First-principles data

We ran PBE+U on the (11-20) facet of cobalt aluminum oxide (CoAlO3) in R-3, #148 (4.8 Å film) and found that its electron affinity is 5.77 eV.
We ran PBE on wurtzite GaP (11-20) in P63mc, #186 (7.8 Å film) and found that its electron affinity is 3.80 eV. In the lab, GaP (F-43m) shows an electron affinity of 3.8 eV.
When a sheet of Sc2SeTe2 in R-3m (1 layer) is calculated with LDA, the electron affinity is 5.20 eV.
We ran HSE06@PBE on ordered AlAs0.5Sb0.5 (11-20) in P3m1, #156 (6.3 Å film) and found that its electron affinity is 4.30 eV.